[DSH] corundum-type In2O3 [R-3c], -4.5% uniaxial strain along [1-100]: calculated direct band gap = 3.512 eV [measured: unstrained In2O3 (cubic, Ia-3): band gap = 2.8 eV (direct)]
[HSE06@PBE] rhombohedral Ca2NCl [No. 166], +3% shear strain between [1-100] and [11-20]: calculated direct band gap = 3.628 eV
[vdW-DF-C09] orthorhombic ordered GaSCl0.5I0.5 [No. 25], on the lattice of Cr2S2ClI: calculated direct band gap = 0.814 eV
[HSE06] triclinic Sn2Te3 [No. 1], -0.5% biaxial strain in the (001) plane: calculated direct band gap = 0.974 eV, strain-induced change in total energy = 0.127 meV per atom, average in-plane normal stress (+ tensile, − compressive) = -0.151 GPa
[HSE06] tetragonal CaTiNb2O8 [No. 119], on the lattice of CaZrNb2O8: calculated direct band gap = 3.181 eV, median photon energy hν for optical transitions = 8.129 eV
[DD-RSH-CAM] 4H-SnS2 [No. 186]: calculated direct band gap = 2.651 eV, median photon energy hν for optical transitions = 6.714 eV [measured: SnS2 (CdI2 type (C6), P-3m1): smallest direct gap = 2.88 eV (direct transition, optical absorption)]
[HSE06] BaGe3Te4 [Pm]: calculated direct band gap = 0.957 eV, median photon energy hν for optical transitions = 3.203 eV
[r2SCAN] bronze-phase TiO2, +4.5% shear strain between [001] and [010]: calculated direct band gap = 3.385 eV [measured: unstrained TiO2 (anatase, I41/amd): smallest direct gap = 3.98 eV (experiment quoted from earlier work)]
[HSE06] tetragonal ordered In0.2Al0.8As0.2Sb0.8 [No. 82], at 1 GPa: calculated direct band gap = 2.030 eV, GH = 32.71 GPa, VRH Young's modulus = 83.33 GPa, C11 = 98.48 GPa, C12 = 39.48 GPa, C13 = 46.26 GPa
[HSE06] monoclinic Bi2WO6 [No. 12], -4.5% uniaxial strain along [010], other dimensions held: calculated direct band gap = 3.183 eV
[HSE06] rhombohedral In2Ga2Al3As7 [No. 160], on the lattice of In2Ga2Al3P7: calculated direct band gap = 1.519 eV, median photon energy hν for optical transitions = 5.251 eV
[GW (G₀W₀@r2SCAN)] monoclinic Sn3Pb5O8 [No. 8]: calculated direct band gap = 2.445 eV
[LDA] Ru2As3P [Pm], +2.4% biaxial strain in the (001) plane, other dimensions held: calculated direct band gap = 0.730 eV
[HSE06] tetragonal ZnTe [No. 136], +1.5% shear strain between [110] and [001]: calculated direct band gap = 2.233 eV, median photon energy hν for optical transitions = 5.360 eV, strain-induced change in total energy = 0.404 meV per atom, tangential stress = 0.277 GPa [measured: unstrained ZnTe (F-43m): band gap = 2.26 eV]
[r2SCAN+D3(BJ)] orthorhombic H5NCl2 [No. 44], +5.4% shear strain between [010] and [001]: calculated direct band gap = 6.192 eV
[sX-LDA] rock salt ZnO [No. 225], -0.75% uniaxial strain along [001]: calculated direct band gap = 3.803 eV [measured: unstrained ZnO (P63mc): band gap = 3.44 eV]
[HISS] triclinic AlAsSSe3 [No. 1], -0.8% uniaxial strain along [010]: calculated direct band gap = 2.655 eV, strain-induced change in total energy = 0.101 meV per atom, uniaxial stress σ (positive in tension) = -0.153 GPa
[DD-PBE0] monoclinic GaBr2 [No. 12], at 6 GPa: calculated direct band gap = 3.783 eV, median photon energy hν for optical transitions = 8.086 eV
[r2SCAN+D3(BJ)-ATM] Ba2Si3O8 [P21], -0.75% biaxial strain in the (001) plane: calculated direct band gap = 5.271 eV
[HSE06] Mg3Zn5S6Se2 [P3m1], on the lattice of Cd3Zn5S6Se2: calculated direct band gap = 2.645 eV
[HSE06+D3] monoclinic C5H13O3P [No. 14], at 1 GPa: calculated direct band gap = 6.932 eV
[HSE06] orthorhombic ordered ZnS0.25Se0.75 [No. 25]: calculated direct band gap = 2.466 eV, hole effective mass mh* harmonically averaged over directions = 0.353 m0, GH = 30.43 GPa, VRH Young's modulus = 78.97 GPa, νH = 0.298, isotropic aggregate VP = 4.627 km s⁻¹
[CAM-B3LYP] orthorhombic Ba2WO5 [No. 62]: calculated direct band gap = 7.558 eV [measured: band gap = 3.9 eV (powder, UV-vis diffuse reflectance)]
[rev-vdW-DF2] orthorhombic HfBr2I2 [No. 65], on the lattice of PtBr2I2: calculated direct band gap = 0.737 eV